We ran LDA on Co2SiGe3 (Pn-3m) and found that its density of electronic states g(E) within roughly 0.4 eV on either side of the Fermi level is 0.452 states/eV per atom, its maximum zone-centre vibrational frequency of the computational cell is 295.5 cm-1 and its mixing energy relative to CoSi2 and CoGe2 in the Fm-3m structure is 31.86 meV per atom.

We ran BEEF-vdW on In2Ga4N4SbAs (C2) and found that its density of electronic states g(E) within roughly 0.4 eV on either side of the Fermi level is 0.232 states/eV per atom.

We ran LAK on Hf2ZrTi3Nb3Ga3 (Cmm2) and found that its density of electronic states g(E) within roughly 0.4 eV on either side of the Fermi level is 0.993 states/eV per atom.

We ran LDA on La2GaAl2Ge (Amm2) and found that its density of electronic states g(E) within roughly 0.4 eV on either side of the Fermi level is 0.484 states/eV per atom.

When V8NiPd (Cmmm, no. 65) is calculated with SCAN+rVV10, the density of electronic states g(E) within roughly 0.4 eV on either side of the Fermi level is 1.233 states/eV per atom.

When NTe2O (P-1) is calculated with PBEsol, the density of electronic states g(E) within roughly 0.4 eV on either side of the Fermi level is 0.232 states/eV per atom.

We ran r2SCAN+SOC on TiIr (Cmmm, no. 65) and found that its density of electronic states g(E) within roughly 0.4 eV on either side of the Fermi level is 0.655 states/eV per atom.

When Cu2ZrTe3 (C2/m, no. 12) (P = 2 GPa) is calculated with r2SCAN, the density of electronic states g(E) within roughly 0.4 eV on either side of the Fermi level is 0.098 states/eV per atom.

We ran TASK on ordered Ta0.5Nb0.5Au4 (Cmmm, no. 65) and found that its density of electronic states g(E) within roughly 0.4 eV on either side of the Fermi level is 0.411 states/eV per atom.

We ran r2SCAN on Mn7S3Te4 (Imm2, no. 44) (using the Zn7S3Te4 cell parameters) and found that its density of electronic states g(E) within roughly 0.4 eV on either side of the Fermi level is 0.241 states/eV per atom, its spin polarization around the Fermi energy is -50.98 % and its maximum local spin moment is 4.495 Bohr magnetons.

We ran r2SCAN+D3(BJ) on Ta2CSeTe (Cm, no. 8) and found that its density of electronic states g(E) within roughly 0.4 eV on either side of the Fermi level is 0.185 states/eV per atom.

When Sb2GaP3 (R3, no. 146) is calculated with r2SCAN, the density of electronic states g(E) within roughly 0.4 eV on either side of the Fermi level is 0.326 states/eV per atom.

When SnPbGe2 (P3m1, no. 156) is calculated with AM05, the density of electronic states g(E) within roughly 0.4 eV on either side of the Fermi level is 0.132 states/eV per atom.

In experiments on MnGa4 (Im-3m), the ordered moment is 0.8 μB (for Mn, at 1.5 K, by neutron powder diffraction, on a polycrystal). We ran LDA on MnGa4 (Im-3m, no. 229) (biaxial ε∥ = -1%, (111) plane) and found that its density of electronic states g(E) within roughly 0.4 eV on either side of the Fermi level is 0.371 states/eV per atom and its maximum local spin moment is 1.292 Bohr magnetons.

When RuPt (P4/mmm) is calculated with BEEF-vdW, the density of electronic states g(E) within roughly 0.4 eV on either side of the Fermi level is 1.451 states/eV per atom.

We ran HSE06 on ordered Hf0.5Zr0.5ScGa2Sb2 (I4mm, no. 107) and found that its density of electronic states g(E) within roughly 0.4 eV on either side of the Fermi level is 0.386 states/eV per atom and its mixing energy relative to HfSc3Ga4Sb4 and HfZr3Ga4Sb4 in the I4mm structure is 17.94 meV per atom.

When Y2Ni8SnGe (Immm) is calculated with AM05, the density of electronic states g(E) within roughly 0.4 eV on either side of the Fermi level is 0.763 states/eV per atom.

We ran LDA (VWN) on Ni4CuAgAl6 (C2/m, no. 12) and found that its density of electronic states g(E) within roughly 0.4 eV on either side of the Fermi level is 0.312 states/eV per atom.

We ran r2SCAN on Ti6Al3CN2 (C2/m, no. 12) and found that its density of electronic states g(E) within roughly 0.4 eV on either side of the Fermi level is 0.455 states/eV per atom.

When Y2ZrN3 (C2/m, no. 12) is calculated with BEEF-vdW, the density of electronic states g(E) within roughly 0.4 eV on either side of the Fermi level is 0.197 states/eV per atom.

We ran r2SCAN+rVV10 on CoRuPd2Si2 (P-4m2, no. 115) and found that its density of electronic states g(E) within roughly 0.4 eV on either side of the Fermi level is 0.550 states/eV per atom, its spin polarization around the Fermi energy is -51.07 % and its maximum local spin moment is 1.608 Bohr magnetons.

When lead dioxide (Pnma, no. 62) is calculated with r2SCAN+rVV10, the density of electronic states g(E) within roughly 0.4 eV on either side of the Fermi level is 0.535 states/eV per atom.

When VPd2Zn (Cmmm, no. 65) is calculated with HSE06, the density of electronic states g(E) within roughly 0.4 eV on either side of the Fermi level is 0.439 states/eV per atom.

When NbSe (P-6m2) is calculated with WC, the density of electronic states g(E) within roughly 0.4 eV on either side of the Fermi level is 0.704 states/eV per atom.